{"formula": "Rb2NaSbSeS3", "sg": "Cm", "xc": "r2SCAN+rVV10", "volume [Å³ per atom]": 29.0}
{"formula": "Si(CN2)2", "sg": "P-4n2", "xc": "rev-vdW-DF2", "volume [Å³ per atom]": 16.6}
{"formula": "ScNb3O6", "sg": "P-62m", "xc": "r2SCANh", "volume [Å³ per atom]": 11.9}
{"formula": "Sr2HoMoO6", "sg": "P21/c", "xc": "r2SCAN+U", "volume [Å³ per atom]": 13.8}
{"formula": "TiMo2C3", "sg": "P63/mmc", "xc": "r2SCAN", "volume [Å³ per atom]": 10.2}
{"formula": "Cu3V2O8", "sg": "P21/c", "xc": "r2SCAN+U", "volume [Å³ per atom]": 11.5, "measured": "volume = 11.40 Å³/atom (diffraction)"}
{"formula": "YOs2Ge2", "sg": "I4/mmm", "xc": "r2SCAN", "volume [Å³ per atom]": 17.7}
{"formula": "YAuH2", "sg": "P4/nmm", "xc": "PBEsol", "volume [Å³ per atom]": 12.2}
{"formula": "VWMo", "sg": "P3m1", "xc": "revTPSS", "volume [Å³ per atom]": 14.7}
{"formula": "Mg8Cu2AgIn3", "sg": "P4/mmm", "xc": "r2SCAN", "volume [Å³ per atom]": 19.9}
{"formula": "CdGa36P36S", "sg": "R3", "case": "ISPIN = 1", "xc": "r2SCANh", "volume [Å³ per atom]": 20.3}
{"formula": "pyrite-type AuSb2", "xc": "r2SCAN+rVV10", "volume [Å³ per atom]": 25.1, "measured": "volume = 24.60 Å³/atom (diffraction)"}
{"formula": "MnAl4C2", "sg": "C2/m", "xc": "r2SCAN", "volume [Å³ per atom]": 14.1}
{"formula": "SrSmFeO4", "sg": "Aem2", "xc": "r2SCAN+U", "volume [Å³ per atom]": 13.2}
{"formula": "Sr2BiO", "sg": "P4/nmm", "xc": "r2SCAN", "volume [Å³ per atom]": 28.6}
{"formula": "BaTi6O13", "sg": "C2/m", "xc": "r2SCANh", "volume [Å³ per atom]": 13.0, "measured": "BaTi6O13 (P-1): volume = 11.44 Å³/atom (diffraction)"}